Within r2SCAN, Zn8S4Se3Te [P3m1, No. 156] is found to have a calculated smallest direct gap of 0.757 eV.

Rb2SeCl3I3 [R3m, No. 160] was studied in HSE06, where its calculated smallest direct gap equals 2.313 eV.

SnHfO4 [Cmmm, No. 65] (under uniaxial strain of +0.5% in the [001] direction) was studied in PBE0@PBE, where its calculated smallest direct gap equals 4.622 eV.

Within HSE06@PBE, a freestanding sheet of Ga2In2SSe3 (in-plane strain: +1.2%, biaxial) is found to have a calculated smallest direct gap of 2.236 eV.

Within r²SCAN+rVV10, ZnPbO2 [Pmma, No. 51] is found to have a calculated smallest direct gap of 1.200 eV.

Within PBE+D3(BJ), ZrCl4 [P2/c, No. 13] (under uniaxial strain of -3% in the [100] direction, other dimensions fixed) is found to have a calculated smallest direct gap of 3.587 eV.

Within r2SCAN, beta-MoSi2 [P6422, No. 181] is found to have a calculated smallest direct gap of 0.676 eV.

HgGeSe2 [Pmn21] (+2.4% biaxial strain in the (001) plane) was studied in HSE06, where its calculated smallest direct gap equals 1.035 eV.

Within PBE, NbTaLi2O6 [R3, No. 146] (under uniaxial strain of -4.5% in the [11-20] direction) is found to have a calculated smallest direct gap of 3.440 eV.

Li2SnMoO6 [R-3] (-4.5% biaxial strain in the (0001) plane) was studied in HSE06, where its calculated smallest direct gap equals 4.148 eV.

Measurements on AlP (F-43m) find a smallest direct gap of 3.6 eV (298 K, at zone centre). wurtzite AlP was studied in HSE03, where its calculated smallest direct gap equals 2.965 eV.

Measurements on SrO (NaCl type, Fm-3m) find a smallest direct gap of 5.79 eV (single crystal, 2 K, direct gap at X point). SrO [P63/mmc] (started as P63/mmc) was studied in MS2, where its calculated smallest direct gap equals 3.538 eV.

Within LDA, GeSn2N4 [P21/m, No. 11] (under +5.4% shear between [100] and [010]) is found to have a calculated smallest direct gap of 0.650 eV.

Within HSE06, ScInN2 [P2/m] is found to have a calculated smallest direct gap of 2.526 eV.

In experiments on In0.5Ga0.5N (alloy, wurtzite, P63mc), the band gap is 1.75 eV (film, 295 K, optical absorption). Within PBEsol, GaInN2 [P3m1, No. 156] (lattice fixed to that of InScN2) (remark: doubtful: the gap is so narrow that the bands may be crossed or inverted) is found to have a calculated smallest direct gap of 0.034 eV.

Li2PbSb2O7 [I4/mmm] was studied in PBE0@PBE, where its calculated smallest direct gap equals 3.169 eV.